Computed values

Q: What does PBE+D3(BJ) give for WMoS2Te2 [Pm]?
A: The computed E_gap is 0.00 eV.

Task: estimate the DFT (r2SCAN) result for a two-dimensional structure of ordered Hf0.5Ti0.5Se2 (+4% uniaxial strain along a shortest lattice vector).
Answer: computed E_gap 0.19 eV

Task: estimate the DFT (LDA) result for Al3As2Sb [I-4m2] (-2% biaxial strain in the (001) plane).
Answer: computed E_gap 1.03 eV

Task: estimate the r2SCAN+rVV10 result for ordered Sn1.5Si1.5C2 [P1].
Answer: computed E_gap 0.00 eV

Q: What does LAK give for CdHgSeTe [R3m] (+1% biaxial strain in the (0001) plane) (remark: doubtful: so small a gap may close between the k-points)?
A: The computed E_gap is 0.02 eV.

Q: What does DFT (LDA) give for Cd7ZnS8 [P3m1] (+0.8% biaxial strain in the (11-20) plane)?
A: The computed E_gap is 0.89 eV.

Q: What does PBE0@PBE give for LiNbO3-type zinc tin trioxide (+1% uniaxial strain along [11-20])?
A: The computed E_gap is 3.73 eV.
Experiment gives unstrained ZnSnO3 (R3c) a band gap of 3.4 eV.

Task: estimate the DFT (PBE) result for BaSrHfTiO6 [F-43m].
Answer: computed E_gap 2.44 eV

Q: What does GFN1-xTB (tight binding) give for ordered W0.5Mo0.5Se2 [Pmma]?
A: The computed E_gap is 1.20 eV.
As measured, W0.5Mo0.5Se2 (monolayer, P63/mmc) has an optical gap of 1.65 eV (monolayer, 12 K, photoluminescence).

Q: What does PBE0 give for pre-perovskite lead(II) titanate [I4/m]?
A: The computed E_gap is 4.09 eV.

Task: estimate the PBE+U result for LuBi2O4Cl [P4/mmm].
Answer: computed E_gap 1.24 eV

Q: What does HSE06@PBE give for YGa2AlN4 [P-42m]?
A: The computed E_gap is 2.68 eV.

Q: What does HSE06@PBE give for cubic indium digermanate (at 2 GPa)?
A: The computed E_gap is 3.10 eV.
Experiment gives In2Ge2O7 (C2/m) at ambient pressure a band gap of 4.43 eV.

Task: estimate the DFT (LDA) result for CrMoN2 [P-3m1] (+1.2% biaxial strain in the (0001) plane) (remark: doubtful).
Answer: computed E_gap 0.00 eV

Task: estimate the WC result for Al2CO (aluminium monoxycarbide) [R3m] (on the lattice of Ga2CO).
Answer: computed E_gap 0.00 eV

Task: estimate the DFT (LDA) result for VSnSe4 [P2/m] (-1.5% uniaxial strain along [010]).
Answer: computed E_gap 0.00 eV